DFT results

r2SCAN run on MoWLa2N6 [Pc, monoclinic], neutral missing N atom finished: change of the net moment by a vacancy = 0.83 μB
r2SCAN run on WCu2Te4 [I-42m, tetragonal] finished: bulk modulus = 19 GPa
r²SCAN+rVV10 run on In7MgRb2 [P-4m2, tetragonal] finished: shear modulus = 18 GPa, Young's modulus = 45 GPa
RPA, on RPBE's structures run on PdAs2 [Pa-3, cubic], (100) face, sites: 1 finished: adsorption energy of C in the RPA = 3.70 eV, adsorption energy of CH3 in the RPA = 0.27 eV, adsorption energy of C less that of CH3 in the RPA = 3.43 eV
r²SCAN+rVV10 run on Ag2Te2Se [R-3m, rhombohedral], (100) face finished: work function = 5.18 eV
r²SCAN+D4 run on Bi2Ge3Te6 [C2/m, monoclinic] finished: volume = 31.8 Å³/atom; vs measured: Bi2Ge3Te6 (R3m): volume = 28.37 Å³/atom (diffraction)
r²SCAN+rVV10 run on MgSrCs2F6 [Pm-3m, cubic] finished: theoretical band gap = 7.47 eV
r2SCAN run on WGa2Ba3O9 [P-3m1, trigonal] finished: theoretical band gap = 2.98 eV
r²SCAN+U run on HfCoMgO4 [P4122, tetragonal] finished: theoretical band gap = 3.80 eV
r²SCAN+rVV10 run on NbBa2As3 [Pnma, orthorhombic] finished: bulk modulus = 41 GPa
r2SCAN run on ReDyNa2O6 [P21/c, monoclinic], (100) face finished: surface energy = 1.08 J/m2
r²SCAN+rVV10 run on Au21Ag2Ba4Cs2 [C2/m, monoclinic] finished: elongation of the equilibrium shape = 1.04, flatness of the equilibrium shape = 4.42, share of the equilibrium shape on its main form of face = 70 %, mean surface energy of the equilibrium shape = 0.36 J/m², formation energy of a 5 nm particle = -0.290 eV per atom, sphericity of the equilibrium shape = 0.64